At the DFT-PBEsol level, L12 Cu3Pd (Pm-3m) shows a formation energy of -0.1 eV per atom.
According to DFT-PBEsol, rock-salt NaBr (Fm-3m) (-1% biaxial strain in the (110) plane) has a me* of 0.31 m_0.
According to rev-vdW-DF2, B2AsSb (P-4m2) (+3% biaxial strain in the (100) plane, other dimensions held) has an energy relative to the unstrained structure of 25.09 meV per atom and a mean biaxial stress (tension positive) of 7.866 GPa.
According to DFT-PBEsol, ruthenium oxide (P4₂/mnm, tetragonal) has a D(E) averaged from about 0.2 eV below to about 0.2 eV above EF of 0.566 states/eV per atom, a Drude plasma energy ħω_p averaged over directions of 3.633 eV, an in-plane Drude plasma frequency of 3.612 eV, a Drude plasma energy ħω_p along the c axis of 3.674 eV, a product of resistivity and electron mean free path, averaged over directions of 11.73 10⁻¹⁶ Ω m² and a ρλ figure of merit for basal-plane transport of 12.14 10⁻¹⁶ Ω m². In experiments on RuO2 (P42/mnm), the plasma energy is 5.22 eV (Drude term of Drude-Lorentz fit, bulk) and the plasma energy is 3.16 eV (in the basal plane, reflectivity).